Calculated properties

Q: What does DFT (PBEsol) give for NbRu2Pt (Fm-3m)?
A: The lowest optical phonon at the zone centre (negative if imaginary) is 115.9 cm⁻¹.

Q: What does DFT (PBE) give for MnO2 (P42nm) (-1.5% biaxial strain in the (001) plane)?
A: The net magnetic moment is 0.00 μB per atom.

Q: What does HSE06+D3(BJ) give for CdZnTe2 (cadmium zinc telluride) (R3m)?
A: The calculated smallest direct gap is 1.533 eV.

Task: estimate the r2SCAN meta-GGA result for SrMg2Bi2 (P-3m1).
Answer: formation energy -0.76 eV per atom

Task: estimate the DFT (PBEsol) result for YScIn2N4 (yttrium scandium indium nitride) (Pm) (-1.5% biaxial strain in the (001) plane).
Answer: hole mass (harmonic mean over directions) 0.610 m_e, energy relative to the unstrained cell 7.564 meV/atom and mean in-plane stress, positive in tension -6.322 GPa

Task: estimate the SevenNet-l3i5 (machine-learned potential) result for the Ta-Nb-Mo-Co compound TaNb2Mo3Co7 (R3m).
Answer: shear modulus (Hill average) 73.91 GPa, Young's modulus (Hill average) 200.9 GPa, elastic constant C11 341.4 GPa, elastic constant C12 179.6 GPa, elastic constant C13 178.5 GPa and elastic constant C33 384.8 GPa

Q: What does PET-OMat-S (machine-learned potential) give for Na4PtPdC4 (P-3m1) (remark: without LO-TO splitting)?
A: The highest zone-center phonon frequency is 1834 cm⁻¹.

Task: estimate the SevenNet-l3i5 (machine-learned potential) result for Zr2NbO6 (zirconium niobium oxide) (Immm).
Answer: shear modulus (Hill average) 78.42 GPa, Young's modulus (Hill average) 214.2 GPa, Poisson's ratio (Hill average) 0.365, longitudinal speed of sound in a polycrystal 7.776 km/s, transverse speed of sound in a polycrystal 3.581 km/s and elastic Debye temperature 536.8 K

Task: estimate the DFT (PBE) result for a 2D slab of ScSbSTe2 (remark: doubtful).
Answer: ionization potential 4.47 eV

Task: estimate the DFT (PBE) result for Ba3HfSn2O9 (barium hafnium tin oxide) (P4/mmm).
Answer: mean electron effective mass 0.23 electron masses

Q: What does PET-MAD-S 1.6 (machine-learned potential) give for Al4GaN5 (aluminum gallium nitride) (R3m) (+0.8% biaxial strain in the (0001) plane)?
A: The volume is 10.8 Å³ per atom.

Task: estimate the DFT-LDA result for FeSe (iron selenide) (P6_3mc).
Answer: volume 15.3 Å³ per atom
In the lab, FeSe (P4/nmm) shows a volume of 19.65 Å³/atom (293 K, diffraction).

Q: What does MACE-MPA-0 (machine-learned potential) give for VTaCSi (R3m)?
A: The formation energy is -0.43 eV per atom.

Q: What does SevenNet-0 (machine-learned potential) give for Hf3Pd2Si3 (Cmcm)?
A: The lowest optical phonon at the zone centre (negative if imaginary) is 49.92 cm⁻¹.

Q: What does rigid-ion Morse (force field) give for delafossite CuAlO2 (R-3m) (-1.6% biaxial strain in the (0001) plane)?
A: The energy relative to the unstrained cell is 6.368 meV/atom and the mean in-plane stress, positive in tension is -6.708 GPa.

Q: What does PET-MAD-S 1.6 (machine-learned potential) give for HfWO5 (Pc)?
A: The volume is 13.6 Å³ per atom.

Task: estimate the RPBE+D3 result for GaBP2 (P-4m2).
Answer: volume 15.7 Å³ per atom

Task: estimate the HSE06@PBE result for In3GaAl2N6 (P3m1).
Answer: calculated band gap 1.23 eV

Q: What does vdW-DF-C09 give for HfNF (F-43m)?
A: The volume is 11.3 Å³ per atom.

Task: estimate the PET-OMat-S (machine-learned potential) result for Sn2Cd2Se3Te (Pmmm).
Answer: formation energy -0.39 eV per atom

Q: What does SCAN give for the Mn-Fe-Pt-Ni compound MnFePtNi9 (P4mm)?
A: The volume is 11.1 Å³ per atom.

Q: What does r2SCAN meta-GGA give for HfTaTi2O8 (hafnium tantalum titanium oxide) (Pmmm)?
A: The density is 7.085 g/cm³, the mean distance to the nearest neighbour is 1.999 Å, the lattice constant a is 3.076 Å, the lattice constant b is 6.628 Å, the lattice constant c is 6.704 Å and the mean distance from the Ta site to its 6 nearest neighbours is 1.998 Å.

Q: What does WC give for In2Al4PAs5 (Cm) (remark: doubtful: it includes the strain energy of another functional's geometry)?
A: The formation energy is -0.37 eV per atom.

Task: estimate the r2SCAN meta-GGA result for Ca3SiSe (Imma) (-1% biaxial strain in the (001) plane).
Answer: longest distance from Si to its first shell of neighbours 3.019 Å and strain normal to the (001) plane 0.874 %